Crystal & Symmetry & Case & experiment & Method & Remark & Result \\
\hline
orthorhombic AuBi & #70 & (001) slab, t$_{film}$ = 11.6 Å & - & HSE06 & - & near-Fermi-level density of states (DOS, window half-width ≈ 0.2 eV) 0.410 states/eV per atom \\
fluorite-type PtAl2 & Fm-3m & - & volume = 17.20 Å³/atom (diffraction) & MACE-MPA-0 (machine-learned potential) & - & volume per atom 17.4 Å^3/atom \\
Mg2AuGa2 & C2/m & Ag substituting for Mg (9-fold site), 1 in 12 & - & PBEsol & - & substitution energy 0.67 eV \\
monoclinic BaSrPbS$_{4}$ & #11 & - & - & GW (G0W0@HSE06) & - & calculated bandgap 2.78 eV \\
rhombohedral Mg$_{2}$Cd$_{2}$PdPtCu$_{6}$ & #160 & - & - & vdW-DF2 & - & near-Fermi-level density of states (DOS, window half-width ≈ 0.4 eV) 0.295 states/eV per atom \\
BaSrGe4Sb4 & P2/m & - & - & N12 & - & bulk modulus B$_{0}$ 39 GPa \\
half-Heusler ZrIrAs & - & (110) slab, t$_{film}$ = 4.3 Å & - & HSE06 & - & calculated bandgap 0.41 eV \\
triclinic Ac$_{2}$MnO$_{2}$Se$_{2}$ & #2 & - & - & HSE06 & - & calculated widest DOS gap near the Fermi level E$_{F}$ 2.989 eV; calculated energy gap between occupied and unoccupied states 2.989 eV; largest local spin magnetic moment μ$_{spin}$ 4.240 μB \\
orthorhombic Co$_{4}$Pt$_{3}$Ni & #71 & (010) slab, t$_{film}$ = 3.7 Å & - & r2SCAN & - & net magnetization 1.37 μB per atom \\
HBiSe$_{2}$O$_{6}$ & - & neutral O vacancy (site 5 of 6) in a sheet, supercell of 30 atoms & - & PBEsol & doubtful & E$_{vac}$ − E$_{CBM}$ 2.93 eV \\
rhombohedral ZnMn$_{2}$SnO$_{6}$ & #146 & neutral antisite Mn on the Sn sublattice, supercell of 40 atoms & - & r2SCAN+rVV10 & - & total magnetic moment per cell 35 μB; largest local spin magnetic moment μ$_{spin}$ 4.122 μB \\
GdLuNi4Al10 & C2/m & - & - & r2SCAN & - & near-Fermi-level density of states (DOS, window half-width ≈ 0.4 eV) 0.307 states/eV per atom; spin polarisation in the vicinity of the Fermi level 0.22 %; largest local spin magnetic moment μ$_{spin}$ 6.835 μB \\